At the MACE-MPA-0 (machine-learned potential) level, Cl2 Cs1 in I4/mmm shows a cell volume per atom of 42.9 A^3/atom.

According to r²SCAN, Al1 Ga1 Se5 in I-4 (external pressure of 0.5 GPa) has a cell volume per atom of 24.8 A^3/atom.

According to GFN1-xTB (tight binding), Bi4 S1 Se1 Te4 in P2/m (remark: doubtful: it relaxed to a cell whose proportions differ from the given one's by over 8%) has a cell volume per atom of 27.8 A^3/atom.

According to r2SCAN+rVV10, Ca1 Hf1 Ni2 in P4/mmm has a cell volume per atom of 17.6 A^3/atom.

At the mBEEF level, C6 Si5 Sn1 in P31m shows a cell volume per atom of 11.1 A^3/atom.

According to BEEF-vdW, Al3 Cu2 Ni1 in Imma has a cell volume per atom of 15.1 A^3/atom.

At the PET-OMat-S+D3(BJ) (machine-learned potential) level, Br5 Cs1 Li3 Rb1 in Cm shows a cell volume per atom of 29.2 A^3/atom.

At the rVV10 level, Mo2 Se6 Ti1 in P3m1 (ε_biax = -1.5% in the (0001) plane) shows a cell volume per atom of 21.2 A^3/atom.

According to r²SCAN, La2 Pt1 Te1 in R-3m has a cell volume per atom of 31.3 A^3/atom.

According to HSEsol, Rh2CuAl in Fm-3m has a cell volume per atom of 12.6 A^3/atom.

According to GGA-PBEsol, Rh2 Ti1 in Cmmm has a cell volume per atom of 14.0 A^3/atom.

According to GGA-PBEsol, PdIn2 in P4/nmm has a cell volume per atom of 20.4 A^3/atom.

According to GGA-PBEsol, Ti3VSi2 in Cmmm has a cell volume per atom of 14.3 A^3/atom.

According to r²SCAN, Ir3Zn in P-6m2 has a cell volume per atom of 14.0 A^3/atom.

According to optPBE-vdW, rutile-type CaBr2 in P42/mnm has a cell volume per atom of 34.2 A^3/atom. When CaBr2 (Pnnm) is measured, the volume is 32.74 Å³/atom (diffraction).

At the GGA-PBEsol level, Co5 Ir1 in C2/m shows a cell volume per atom of 11.1 A^3/atom.